Relaxed structures from a DFT study of interstitial W in Sb2Se3 (Pnma)

They can include metastable forms and reference structures, such as a clean host or a free molecule. Learned potentials proposed many of the starting structures, and made any amorphous part.

A periodic cell (Sb24Se36W, charge +2), relaxed in HSE06:
61
Lattice="0 0 -11.609 0 -11.9659 0 -12.0115 0 0" pbc="T T T"
Sb -4.205 -9.007 -11.254
Sb -4.267 -4.984 -11.239
Sb -4.271 -1.013 -11.238
Se -10.575 -1.072 -10.963
Se -10.661 -4.998 -10.91
Se -10.29 -9.022 -10.572
Se -6.554 -9.001 -10.19
Se -6.609 -4.995 -10.173
Se -6.586 -1.076 -10.128
Sb -11.9 -3.007 -9.794
Sb -11.751 -11.067 -9.547
Se -3.455 -10.994 -9.435
Se -3.46 -7.011 -9.446
Se -3.454 -3.021 -9.411
Sb -11.743 -6.992 -9.336
Se -9.635 -11.054 -7.994
Sb -5.648 -11.033 -7.975
Se -9.683 -3 -8.007
Se -9.587 -6.963 -7.901
Sb -5.632 -6.937 -7.948
Sb -5.547 -2.975 -7.849
Se -0.703 -9.011 -7.271
Se -0.689 -5.028 -7.259
Se -0.751 -0.932 -7.161
Se -4.575 -8.98 -6.569
Se -4.487 -5.025 -6.468
Se -4.49 -0.949 -6.463
Sb -10.329 -1.114 -6.265
Sb -10.317 -4.874 -6.206
Sb -10.388 -9.005 -6.146
Sb -1.906 -6.803 -5.526
Se -7.626 -11.057 -5.286
Sb -1.813 -11.102 -5.308
Sb -1.862 -2.951 -5.276
Se -7.592 -7.05 -5.232
Se -7.551 -3.076 -5.213
Se -11.461 -3.028 -4.359
Sb -6.268 -9.069 -4.249
Se -11.713 -7.251 -4.21
Se -11.575 -10.775 -4.006
Sb -6.392 -5.06 -3.854
Sb -6.455 -1.058 -3.872
Se -2.973 -8.796 -3.657
Se -2.55 -4.971 -3.555
Se -2.522 -1.057 -3.484
W -0.918 -9.112 -2.588
Se -8.517 -5.045 -2.271
Se -8.56 -1.023 -2.259
Se -8.322 -9.068 -2.248
Sb -0.412 -4.975 -1.944
Sb -0.301 -1.067 -1.921
Se -5.39 -3.016 -1.563
Se -5.327 -11.033 -1.512
Se -5.255 -6.976 -1.545
Sb -10.763 -7.98 -1.307
Se -1.271 -10.792 -0.868
Se -1.352 -7.264 -0.807
Sb -7.761 -3.055 -0.554
Se -1.614 -2.99 -0.588
Sb -7.671 -11.034 -0.466
Sb -7.595 -7.022 -0.488

A periodic cell (Sb24Se36W, charge +2), relaxed in HSE06 with forces of up to 0.11 eV/Å left:
61
Lattice="0 0 -11.609 0 -11.9659 0 -12.0115 0 0" pbc="T T T"
Sb -4.207 -9.009 -11.25
Sb -4.259 -4.986 -11.24
Sb -4.265 -1.01 -11.239
Se -10.553 -1.079 -10.97
Se -10.655 -4.992 -10.906
Se -10.299 -9.02 -10.548
Se -6.557 -9.002 -10.185
Se -6.604 -4.996 -10.17
Se -6.586 -1.072 -10.126
Sb -11.898 -3.003 -9.795
Sb -11.748 -11.079 -9.571
Se -3.463 -10.992 -9.428
Se -3.464 -7.015 -9.44
Se -3.456 -3.021 -9.406
Sb -11.754 -6.97 -9.334
Se -9.636 -11.061 -8.006
Sb -5.655 -11.038 -7.969
Se -9.68 -2.993 -8.004
Se -9.591 -6.955 -7.909
Sb -5.638 -6.936 -7.944
Sb -5.557 -2.983 -7.851
Se -0.707 -9.016 -7.299
Se -0.686 -5.023 -7.253
Se -0.753 -0.943 -7.158
Se -4.574 -8.984 -6.571
Se -4.492 -5.024 -6.47
Se -4.494 -0.96 -6.468
Sb -10.328 -1.098 -6.268
Sb -10.393 -8.995 -6.163
Sb -10.319 -4.875 -6.202
Sb -1.936 -6.843 -5.547
Se -7.618 -11.051 -5.275
Sb -1.843 -11.086 -5.338
Sb -1.866 -2.955 -5.267
Se -7.591 -7.051 -5.221
Se -7.554 -3.071 -5.208
Se -11.47 -3.022 -4.334
Sb -6.256 -9.063 -4.235
Se -11.723 -7.252 -4.233
Se -11.586 -10.802 -4.048
Sb -6.454 -1.055 -3.872
Sb -6.401 -5.056 -3.845
Se -2.911 -8.79 -3.669
Se -2.56 -4.991 -3.566
Se -2.532 -1.038 -3.493
W -0.834 -9.128 -2.571
Se -8.518 -5.042 -2.259
Se -8.556 -1.024 -2.255
Se -8.335 -9.067 -2.234
Sb -0.414 -5.001 -1.966
Sb -0.302 -1.036 -1.939
Se -5.382 -3.018 -1.557
Se -5.331 -11.032 -1.507
Se -5.257 -6.981 -1.543
Sb -10.744 -7.95 -1.286
Se -1.325 -10.827 -0.852
Se -1.36 -7.242 -0.791
Se -1.592 -2.985 -0.617
Sb -7.674 -11.034 -0.457
Sb -7.585 -7.018 -0.473
Sb -7.752 -3.052 -0.542

A periodic cell (Sb24Se36W, net moment 2 μB), relaxed in HSE06:
61
Lattice="0 0 -11.609 0 -11.9659 0 -12.0115 0 0" pbc="T T T"
Sb -4.295 -8.936 -11.276
Sb -4.285 -4.932 -11.28
Sb -4.304 -0.941 -11.282
Se -10.59 -9.023 -10.937
Se -10.578 -1.093 -10.922
Se -10.467 -4.999 -10.834
Se -6.665 -8.971 -10.272
Se -6.664 -5.008 -10.232
Se -6.651 -1.008 -10.237
Sb -11.765 -10.988 -9.588
Se -3.539 -10.953 -9.499
Se -3.529 -6.996 -9.472
Se -3.512 -2.987 -9.487
Sb -11.735 -7.134 -9.427
Sb -11.766 -3.01 -9.433
Se -9.584 -10.99 -8.109
Se -9.551 -7.003 -8.059
Se -9.562 -2.999 -8.032
Sb -5.694 -10.898 -7.919
Sb -5.656 -6.971 -7.912
Sb -5.64 -2.983 -7.915
Se -0.656 -8.939 -7.37
Se -0.676 -1.028 -7.322
Se -0.617 -4.897 -7.114
Se -4.484 -5.006 -6.577
Se -4.53 -0.904 -6.623
Se -4.505 -8.955 -6.548
Sb -10.32 -8.905 -6.281
Sb -10.311 -0.941 -6.328
Sb -10.266 -4.933 -6.052
Sb -2.062 -2.844 -5.433
Se -7.555 -11.03 -5.278
Se -7.561 -7.028 -5.255
Sb -1.721 -6.738 -5.296
Se -7.417 -3.042 -5.319
Sb -1.896 -10.932 -5.182
Se -11.47 -10.947 -4.412
Se -11.343 -6.985 -4.364
Se -10.72 -2.998 -4.114
Sb -6.292 -1.024 -3.997
Sb -6.427 -9.018 -3.914
Sb -6.36 -5.049 -3.911
Se -2.516 -8.923 -3.536
Se -2.421 -4.768 -3.519
Se -2.713 -1.014 -3.502
W -0.798 -2.659 -3.025
Se -8.432 -1.029 -2.359
Se -8.557 -9.012 -2.333
Se -8.501 -5.017 -2.329
Sb -0.39 -8.992 -1.893
Sb -11.52 -0.428 -1.811
Se -5.403 -10.984 -1.587
Se -5.389 -6.999 -1.62
Se -5.367 -3.022 -1.595
Sb -0.058 -5.09 -1.382
Se -1.517 -11.02 -0.715
Sb -7.776 -11.008 -0.573
Se -1.624 -7.045 -0.618
Se -1.554 -3.154 -0.602
Sb -7.724 -7.013 -0.538
Sb -7.722 -3.034 -0.547

A periodic cell (Sb24Se36W, charge -4, net moment 2 μB), relaxed in HSE06:
61
Lattice="0 0 -11.609 0 -11.9659 0 -12.0115 0 0" pbc="T T T"
Sb -4.208 -4.997 -11.257
Sb -4.27 -1.054 -11.256
Sb -4.239 -8.964 -11.164
Se -10.399 -8.82 -11.07
Se -10.374 -5.1 -11.065
Se -10.218 -1.325 -11.132
Se -6.616 -8.981 -10.154
Se -6.637 -4.984 -10.2
Se -6.641 -1.016 -10.188
Sb -11.451 -10.91 -9.699
Sb -11.699 -7.033 -9.67
Sb -11.362 -3.106 -9.696
Se -3.585 -11.021 -9.416
Se -3.559 -6.941 -9.395
Se -3.521 -2.991 -9.41
Se -0.94 -9.276 -8.26
Se -9.21 -10.756 -8.221
Se -9.33 -3.205 -8.049
Sb -5.719 -10.948 -7.889
Se -9.723 -7.066 -7.871
Sb -5.677 -3.014 -7.885
Sb -5.711 -6.875 -7.837
Se -0.603 -0.682 -7.42
Se -0.645 -4.981 -7.183
Se -4.585 -8.888 -6.527
Se -4.464 -4.941 -6.517
Se -4.566 -1.002 -6.535
Sb -10.304 -0.377 -6.342
Sb -10.282 -4.844 -6.232
W -0.36 -10.448 -6.045
Sb -10.048 -8.993 -6.008
Sb -1.372 -7.907 -5.419
Sb -1.684 -3.214 -5.364
Se -7.504 -11.042 -5.13
Se -7.459 -6.96 -5.145
Se -7.485 -3.036 -5.147
Sb -2.819 -10.947 -4.909
Se -11.384 -2.843 -4.372
Se -11.265 -7.096 -4.117
Sb -6.317 -9.015 -3.869
Sb -6.273 -4.987 -3.824
Sb -6.277 -1.053 -3.839
Se -11.418 -10.83 -3.685
Se -2.529 -4.969 -3.621
Se -2.622 -1.046 -3.314
Se -2.709 -8.897 -3.216
Se -8.434 -8.959 -2.266
Se -8.446 -5.003 -2.29
Se -8.423 -1.014 -2.272
Sb -0.334 -8.998 -2.006
Sb -0.519 -4.892 -1.97
Sb -0.382 -0.953 -1.939
Se -5.357 -10.969 -1.502
Se -5.321 -6.988 -1.51
Se -5.329 -2.993 -1.515
Sb -7.728 -10.977 -0.493
Se -1.427 -10.972 -0.456
Sb -7.696 -6.924 -0.475
Se -1.689 -6.684 -0.512
Se -1.555 -2.969 -0.485
Sb -7.745 -2.988 -0.441

A periodic cell (Sb24Se36W, charge +6), relaxed in DD-RSH-CAM with forces of up to 0.11 eV/Å left:
61
Lattice="0 0 -11.609 0 -11.9659 0 -12.0115 0 0" pbc="T T T"
Sb -4.335 -4.978 -11.241
Sb -4.326 -9.026 -11.143
Sb -4.359 -0.956 -11.137
Se -10.221 -9.266 -10.907
Se -10.508 -4.994 -10.878
Se -10.235 -0.752 -10.916
Se -6.752 -5.014 -10.223
Sb -0.004 -10.977 -10.068
Se -6.874 -9.095 -10.06
W -8.473 -10.976 -9.986
Se -6.883 -0.899 -10.013
Se -3.557 -10.971 -9.367
Se -3.632 -7.045 -9.436
Sb -11.582 -6.915 -9.375
Sb -11.542 -3.025 -9.406
Se -3.658 -2.946 -9.436
Se -9.376 -7.019 -7.966
Se -9.368 -2.943 -7.964
Se -9.374 -10.979 -7.884
Sb -5.674 -6.965 -7.688
Sb -5.691 -3.005 -7.663
Sb -5.612 -10.947 -7.494
Se -0.463 -4.981 -7.52
Se -0.53 -8.949 -7.229
Se -0.542 -0.994 -7.21
Se -4.44 -4.988 -6.454
Se -4.399 -1.049 -6.368
Se -4.399 -8.873 -6.338
Sb -10.09 -4.973 -6.346
Sb -10.301 -8.774 -5.958
Sb -10.305 -1.159 -5.946
Sb -1.644 -10.935 -5.479
Sb -1.742 -6.966 -5.283
Sb -1.736 -2.925 -5.29
Se -7.422 -11.02 -5.216
Se -7.511 -6.947 -5.154
Se -7.511 -3.095 -5.156
Se -11.355 -10.96 -4.282
Se -11.322 -6.887 -4.302
Se -11.332 -3.05 -4.291
Sb -6.277 -8.967 -3.884
Sb -6.259 -1.075 -3.893
Sb -6.299 -5.025 -3.783
Se -2.441 -8.943 -3.585
Se -2.455 -0.977 -3.589
Se -2.401 -4.972 -3.521
Se -8.618 -8.931 -2.488
Se -8.604 -1.094 -2.499
Se -8.554 -5.011 -2.264
Sb -0.301 -8.851 -2.083
Sb -0.305 -1.036 -2.095
Se -5.36 -10.99 -1.705
Sb -0.36 -4.941 -1.737
Se -5.43 -7.045 -1.489
Se -5.426 -2.955 -1.459
Sb -7.83 -11 -1.149
Se -1.5 -10.918 -0.723
Se -1.495 -2.866 -0.554
Se -1.491 -7.002 -0.544
Sb -7.785 -6.934 -0.483
Sb -7.796 -3.119 -0.474

A periodic cell (Sb24Se36W, charge +5, net moment 1 μB), relaxed in DD-RSH-CAM with forces of up to 0.13 eV/Å left:
61
Lattice="0 0 -11.609 0 -11.9659 0 -12.0115 0 0" pbc="T T T"
Sb -4.353 -4.994 -11.257
Sb -4.379 -9.061 -11.08
Sb -4.398 -0.953 -11.088
Se -10.25 -9.242 -10.892
Se -10.501 -4.991 -10.869
Se -10.26 -0.752 -10.911
Se -6.753 -5.02 -10.216
Sb -0.023 -10.969 -10.088
Se -6.87 -9.051 -10.058
W -8.524 -10.982 -9.962
Se -6.872 -0.957 -10.03
Se -3.619 -7.046 -9.437
Sb -11.574 -6.933 -9.389
Sb -11.55 -3.016 -9.406
Se -3.625 -2.967 -9.442
Se -3.485 -10.986 -9.333
Se -9.38 -7.012 -7.959
Se -9.374 -2.938 -7.963
Se -9.35 -10.978 -7.833
Sb -5.662 -6.957 -7.7
Sb -5.664 -2.998 -7.685
Sb -5.58 -10.953 -7.575
Se -0.464 -4.973 -7.497
Se -0.516 -8.944 -7.221
Se -0.527 -0.982 -7.209
Se -4.425 -4.985 -6.458
Se -4.404 -8.882 -6.361
Se -4.396 -1.043 -6.375
Sb -10.094 -4.967 -6.337
Sb -10.285 -8.769 -5.942
Sb -10.288 -1.155 -5.942
Sb -1.64 -10.927 -5.484
Sb -1.738 -6.954 -5.298
Sb -1.734 -2.923 -5.304
Se -7.404 -11.028 -5.243
Se -7.5 -6.965 -5.169
Se -7.5 -3.09 -5.178
Se -11.356 -10.952 -4.278
Se -11.324 -6.879 -4.3
Se -11.335 -3.039 -4.288
Sb -6.283 -8.985 -3.892
Sb -6.276 -1.076 -3.895
Sb -6.327 -5.028 -3.762
Se -2.444 -8.933 -3.592
Se -2.457 -0.971 -3.597
Se -2.383 -4.963 -3.525
Se -8.614 -8.946 -2.49
Se -8.607 -1.09 -2.486
Se -8.566 -5.013 -2.289
Sb -0.307 -8.845 -2.084
Sb -0.31 -1.031 -2.1
Se -5.368 -10.997 -1.697
Sb -0.332 -4.933 -1.739
Se -5.444 -7.05 -1.489
Se -5.44 -2.965 -1.459
Sb -7.83 -11.004 -1.123
Se -1.515 -10.91 -0.736
Se -1.482 -6.981 -0.552
Se -1.483 -2.872 -0.56
Sb -7.807 -6.942 -0.489
Sb -7.815 -3.124 -0.466

A periodic cell (Sb24Se36W, charge +4, net moment 2 μB), relaxed in DD-RSH-CAM:
61
Lattice="0 0 -11.609 0 -11.9659 0 -12.0115 0 0" pbc="T T T"
Sb -4.373 -4.994 -11.307
Sb -4.269 -8.954 -11.089
Sb -4.261 -1.02 -11.076
Se -10.539 -9.098 -10.957
Se -10.604 -5.06 -11.037
Se -10.539 -0.992 -10.947
Se -6.661 -4.981 -10.098
Se -6.666 -0.945 -10.075
Se -6.654 -9.027 -10.046
Sb -11.772 -7.075 -9.71
Sb -11.776 -3.019 -9.718
Sb -11.758 -11.025 -9.549
Se -3.497 -6.979 -9.399
Se -3.509 -2.997 -9.382
Se -3.514 -10.968 -9.291
Se -9.456 -7.095 -8.296
Se -9.453 -2.986 -8.303
Se -9.511 -11.007 -8.085
Sb -5.663 -7.039 -7.924
Sb -5.66 -2.891 -7.891
Sb -5.614 -10.936 -7.624
Se -0.656 -5.023 -7.469
Se -0.572 -8.954 -7.263
Se -0.58 -1.077 -7.29
Sb -10.202 -5.039 -6.936
Se -4.47 -4.952 -6.502
Sb -10.214 -9.12 -6.259
Se -4.561 -8.87 -6.343
Sb -10.228 -0.987 -6.286
Se -4.551 -1.03 -6.333
Sb -1.669 -10.987 -5.432
Sb -1.58 -6.953 -5.278
Sb -1.627 -3.07 -5.282
Se -7.552 -11.006 -5.097
Se -7.749 -6.758 -5.117
Se -7.718 -3.234 -5.067
Se -11.263 -11.022 -4.439
Sb -6.001 -5.019 -4.256
Se -11.176 -6.982 -4.161
W -9.503 -5.009 -4.228
Se -11.172 -3.059 -4.246
Sb -6.508 -9.061 -3.618
Se -2.351 -8.978 -3.622
Se -2.362 -1.061 -3.623
Sb -6.488 -1.006 -3.638
Se -2.472 -5.005 -3.528
Se -8.667 -1.028 -2.16
Se -8.677 -8.96 -2.143
Se -8.601 -5.014 -2.028
Sb -0.31 -9.021 -1.867
Sb -0.317 -0.986 -1.874
Sb -0.369 -5.005 -1.825
Se -5.521 -10.962 -1.676
Se -5.479 -7.012 -1.398
Se -5.445 -2.954 -1.414
Se -1.61 -10.984 -0.653
Se -1.588 -7.041 -0.61
Se -1.587 -2.925 -0.594
Sb -7.869 -10.99 -0.502
Sb -7.779 -7.118 -0.198
Sb -7.749 -2.874 -0.233

A periodic cell (Sb24Se36W, charge +3, net moment 3 μB), relaxed in DD-RSH-CAM:
61
Lattice="0 0 -11.609 0 -11.9659 0 -12.0115 0 0" pbc="T T T"
Sb -4.33 -5.012 -11.29
Sb -4.378 -9.057 -11.126
Sb -4.401 -0.975 -11.139
Se -10.348 -9.214 -10.908
Se -10.46 -5.01 -10.916
Se -10.358 -0.813 -10.91
Se -6.739 -5.031 -10.259
W -8.478 -11.006 -10.221
Se -6.802 -9.025 -10.026
Se -6.809 -1.015 -10.018
Sb -11.809 -10.985 -9.561
Sb -11.535 -6.987 -9.476
Se -3.603 -7.04 -9.463
Sb -11.538 -3.022 -9.469
Se -3.615 -2.996 -9.47
Se -3.49 -11.002 -9.371
Se -9.634 -10.978 -7.954
Se -9.397 -7.01 -7.974
Se -9.399 -2.965 -7.975
Sb -5.613 -10.966 -7.729
Sb -5.658 -6.957 -7.743
Sb -5.661 -3.028 -7.736
Se -0.512 -4.989 -7.459
Se -0.601 -8.927 -7.23
Se -0.604 -1.024 -7.225
Se -4.4 -4.988 -6.477
Se -4.433 -8.917 -6.438
Se -4.439 -1.044 -6.444
Sb -10.201 -4.982 -6.274
Sb -10.288 -8.849 -6.072
Sb -10.286 -1.108 -6.082
Sb -1.687 -10.931 -5.42
Se -7.457 -11.046 -5.3
Sb -1.739 -6.928 -5.291
Sb -1.746 -2.97 -5.29
Se -7.504 -6.981 -5.212
Se -7.51 -3.118 -5.213
Se -11.381 -10.962 -4.292
Se -11.339 -6.927 -4.325
Se -11.349 -3.031 -4.322
Sb -6.287 -9.009 -3.993
Sb -6.285 -1.089 -3.993
Sb -6.332 -5.043 -3.789
Se -2.472 -8.924 -3.587
Se -2.489 -0.997 -3.588
Se -2.449 -4.967 -3.49
Se -8.595 -8.957 -2.542
Se -8.599 -1.106 -2.542
Se -8.55 -5.033 -2.291
Sb -0.363 -8.936 -1.997
Sb -0.369 -0.943 -2.009
Sb -0.342 -4.938 -1.809
Se -5.324 -11.01 -1.744
Se -5.428 -7.069 -1.525
Se -5.431 -2.984 -1.511
Sb -7.791 -11.018 -1.229
Se -1.542 -10.918 -0.654
Se -1.483 -2.898 -0.552
Sb -7.779 -6.98 -0.481
Se -1.482 -6.97 -0.546
Sb -7.795 -3.111 -0.483

A periodic cell (Sb24Se36W, charge +2, net moment 2 μB), relaxed in DD-RSH-CAM:
61
Lattice="0 0 -11.609 0 -11.9659 0 -12.0115 0 0" pbc="T T T"
Sb -4.204 -8.999 -11.258
Sb -4.233 -4.988 -11.248
Sb -4.258 -1.022 -11.229
Se -10.524 -1.08 -10.951
Se -10.592 -5.006 -10.879
Se -10.259 -8.991 -10.539
Se -6.563 -9.003 -10.179
Se -6.595 -4.988 -10.175
Se -6.594 -1.065 -10.125
Sb -11.839 -3.012 -9.738
Sb -11.701 -11.089 -9.539
Se -3.458 -10.992 -9.419
Se -3.465 -7.015 -9.435
Sb -11.754 -6.943 -9.381
Se -3.458 -3.013 -9.406
Se -9.599 -11.03 -7.97
Sb -5.667 -11.048 -7.985
Sb -5.666 -6.918 -7.968
Se -9.643 -3.005 -7.987
Se -9.599 -6.976 -7.877
Sb -5.586 -2.985 -7.851
Se -0.731 -9.015 -7.283
Se -0.689 -5.009 -7.26
Se -0.733 -0.954 -7.205
Se -4.572 -8.964 -6.576
Se -4.503 -5.015 -6.48
Se -4.51 -0.97 -6.468
Sb -10.337 -1.092 -6.255
Sb -10.338 -4.912 -6.192
Sb -10.422 -8.98 -6.121
Sb -1.955 -6.91 -5.531
Sb -1.94 -11.027 -5.396
Se -7.605 -11.038 -5.274
Sb -1.877 -2.965 -5.3
Se -7.581 -7.054 -5.23
Se -7.552 -3.069 -5.211
Sb -6.195 -9.054 -4.277
Se -11.503 -3.012 -4.288
Se -11.702 -7.209 -4.222
Se -11.683 -10.828 -4.073
Sb -6.379 -5.051 -3.858
Sb -6.434 -1.051 -3.87
Se -2.82 -8.866 -3.748
Se -2.595 -5 -3.578
Se -2.594 -1.029 -3.52
W -0.771 -9.171 -2.441
Se -8.51 -5.042 -2.27
Se -8.565 -1.023 -2.268
Se -8.344 -9.051 -2.231
Sb -0.462 -5.022 -1.99
Sb -0.363 -1.05 -2.029
Se -5.229 -6.982 -1.55
Se -5.373 -3.014 -1.561
Se -5.353 -11.02 -1.515
Sb -10.662 -7.922 -1.288
Se -1.385 -10.861 -0.815
Se -1.412 -7.208 -0.735
Sb -7.76 -3.045 -0.56
Se -1.577 -2.998 -0.609
Sb -7.697 -11.042 -0.452
Sb -7.562 -7 -0.464

A periodic cell (Sb24Se36W, charge +1, net moment 1 μB), relaxed in DD-RSH-CAM with forces of up to 0.10 eV/Å left:
61
Lattice="0 0 -11.609 0 -11.9659 0 -12.0115 0 0" pbc="T T T"
Sb -4.286 -4.932 -11.259
Sb -4.289 -0.945 -11.255
Sb -4.298 -8.933 -11.236
Se -10.586 -1.072 -10.963
Se -10.542 -9.009 -10.871
Se -10.527 -5.05 -10.878
Se -6.684 -8.967 -10.236
Se -6.658 -4.999 -10.192
Se -6.646 -0.989 -10.206
Sb -11.808 -10.979 -9.63
Sb -11.82 -7.085 -9.56
Se -3.522 -10.945 -9.463
Sb -11.789 -3.057 -9.542
Se -3.483 -2.972 -9.465
Se -3.521 -6.989 -9.434
Se -9.613 -11.029 -8.099
Se -9.579 -6.986 -8.092
Se -9.573 -3.006 -8.113
Sb -5.693 -10.883 -7.886
Sb -5.648 -6.949 -7.856
Sb -5.629 -2.964 -7.883
Se -0.705 -8.954 -7.312
Se -0.72 -1.019 -7.272
Se -0.659 -4.9 -7.177
Se -4.517 -0.884 -6.582
Se -4.501 -8.942 -6.493
Se -4.465 -4.977 -6.525
Sb -10.303 -0.968 -6.356
Sb -10.237 -5.104 -6.309
Sb -10.351 -8.97 -6.224
Sb -2.009 -2.789 -5.477
Se -7.556 -11.021 -5.276
Sb -1.837 -10.86 -5.331
Se -7.567 -7.003 -5.253
Sb -1.727 -6.767 -5.329
Se -7.431 -3.022 -5.318
Se -11.424 -10.934 -4.428
Se -11.331 -6.982 -4.398
Se -10.687 -3.032 -3.971
Sb -6.289 -1.02 -3.986
Sb -6.442 -9.007 -3.88
Sb -6.381 -5.026 -3.885
Se -2.494 -8.906 -3.564
Se -2.348 -4.807 -3.45
Se -2.632 -1.008 -3.532
W -0.741 -2.659 -3.065
Se -8.584 -8.991 -2.309
Se -8.526 -5.006 -2.297
Se -8.438 -1.027 -2.346
Sb -0.396 -8.987 -1.915
Sb -11.539 -0.418 -1.81
Se -5.391 -10.963 -1.583
Se -5.386 -6.983 -1.605
Se -5.363 -3.008 -1.571
Sb -0.156 -5.158 -1.538
Se -1.51 -11.003 -0.684
Se -1.537 -3.169 -0.642
Sb -7.756 -10.991 -0.544
Se -1.631 -7.133 -0.509
Sb -7.722 -7.013 -0.512
Sb -7.722 -3.023 -0.519

A periodic cell (Sb24Se36W), relaxed in DD-RSH-CAM:
61
Lattice="0 0 -11.609 0 -11.9659 0 -12.0115 0 0" pbc="T T T"
Sb -4.275 -8.897 -11.181
Sb -4.273 -4.918 -11.249
Sb -4.278 -0.944 -11.249
Se -10.523 -5.005 -10.963
Se -10.557 -1.08 -10.981
Se -10.536 -9.008 -10.884
Se -6.721 -8.975 -10.187
Se -6.654 -4.987 -10.192
Se -6.637 -0.991 -10.192
Sb -11.807 -10.989 -9.651
Sb -11.883 -7.074 -9.679
Sb -11.768 -3.078 -9.628
Se -3.504 -10.954 -9.433
Se -3.579 -6.982 -9.381
Se -3.482 -2.968 -9.448
Se -9.611 -11.024 -8.12
Se -9.584 -6.977 -8.131
Se -9.584 -2.993 -8.126
Sb -5.69 -10.886 -7.888
Sb -5.63 -2.963 -7.864
Sb -5.723 -6.946 -7.832
Se -0.729 -8.948 -7.351
Se -0.737 -0.997 -7.283
Se -0.677 -4.897 -7.191
Se -4.51 -0.885 -6.571
Se -4.537 -8.928 -6.487
Se -4.476 -4.987 -6.528
Sb -10.246 -5.105 -6.365
Sb -10.332 -0.944 -6.365
Sb -10.369 -8.93 -6.289
Sb -1.961 -2.788 -5.455
Sb -1.719 -6.795 -5.351
Se -7.557 -11.025 -5.259
Sb -1.842 -10.893 -5.285
Se -7.39 -3.027 -5.307
Se -7.583 -7.005 -5.212
Se -11.415 -10.917 -4.446
Se -11.329 -6.981 -4.421
Se -10.584 -3.02 -3.991
Sb -6.262 -1.01 -3.977
Sb -6.438 -9.014 -3.864
Sb -6.367 -5.033 -3.864
Se -2.508 -8.908 -3.549
Se -2.367 -4.809 -3.477
Se -2.6 -1.028 -3.506
W -0.622 -2.664 -3.086
Se -8.571 -8.996 -2.283
Se -8.507 -5.012 -2.281
Se -8.409 -1.03 -2.335
Sb -11.491 -0.412 -1.852
Sb -0.45 -8.985 -1.828
Sb -0.24 -5.027 -1.705
Se -5.377 -10.964 -1.581
Se -5.378 -6.991 -1.575
Se -5.355 -3.01 -1.546
Se -1.49 -11.087 -0.686
Se -1.586 -3.09 -0.673
Sb -7.729 -10.992 -0.519
Sb -7.712 -7.026 -0.473
Sb -7.73 -3.031 -0.513
Se -1.72 -7.345 -0.309

A periodic cell (Sb24Se36W, charge -1, net moment 1 μB), relaxed in DD-RSH-CAM:
61
Lattice="0 0 -11.609 0 -11.9659 0 -12.0115 0 0" pbc="T T T"
Sb -4.256 -5.031 -11.236
Sb -4.281 -8.96 -11.112
W -6.244 -2.381 -11.111
Se -10.43 -8.953 -10.937
Se -10.501 -5.052 -10.88
Se -10.555 -0.98 -10.903
Se -6.669 -4.802 -10.283
Se -6.627 -9.045 -10.092
Se -3.958 -2.836 -9.668
Sb -11.674 -10.898 -9.572
Sb -11.697 -7.048 -9.604
Sb -11.716 -3.025 -9.585
Se -3.54 -11.099 -9.536
Se -3.448 -6.977 -9.42
Se -7.156 -1.173 -9.189
Se -9.563 -10.894 -7.976
Se -9.557 -6.992 -7.998
Se -9.589 -3.025 -7.991
Sb -5.614 -11.04 -7.886
Sb -5.546 -6.986 -7.696
Sb -5.757 -3.072 -7.528
Se -0.656 -0.951 -7.27
Se -0.663 -8.936 -7.165
Se -0.674 -4.969 -7.23
Se -4.377 -8.93 -6.452
Se -4.301 -5.047 -6.354
Se -4.446 -1.048 -6.418
Sb -10.281 -8.936 -6.167
Sb -10.306 -5.016 -6.22
Sb -10.308 -0.976 -6.228
Sb -1.737 -10.873 -5.291
Se -7.497 -6.949 -5.271
Sb -1.743 -6.932 -5.307
Sb -1.722 -2.948 -5.301
Se -7.535 -11.005 -5.243
Se -7.512 -3.079 -5.206
Se -11.373 -10.965 -4.275
Se -11.37 -6.95 -4.266
Se -11.353 -2.952 -4.293
Sb -6.475 -8.981 -3.853
Sb -6.314 -1.022 -3.889
Sb -6.312 -5.018 -3.79
Se -2.439 -8.928 -3.485
Se -2.428 -4.929 -3.49
Se -2.45 -0.948 -3.512
Se -8.668 -1.004 -2.545
Se -8.569 -9.043 -2.281
Se -8.536 -5.058 -2.342
Sb -0.236 -8.875 -1.972
Sb -0.255 -4.914 -1.952
Sb -0.298 -0.933 -1.952
Se -5.295 -10.948 -1.801
Se -5.215 -2.941 -1.751
Se -5.405 -7.031 -1.543
Sb -8.681 -2.949 -0.71
Se -1.403 -10.842 -0.629
Sb -7.801 -7.212 -0.563
Se -1.456 -6.909 -0.619
Se -1.455 -2.956 -0.596
Sb -7.354 -11.866 -0.383
Sb -4.072 -0.823 -0.136
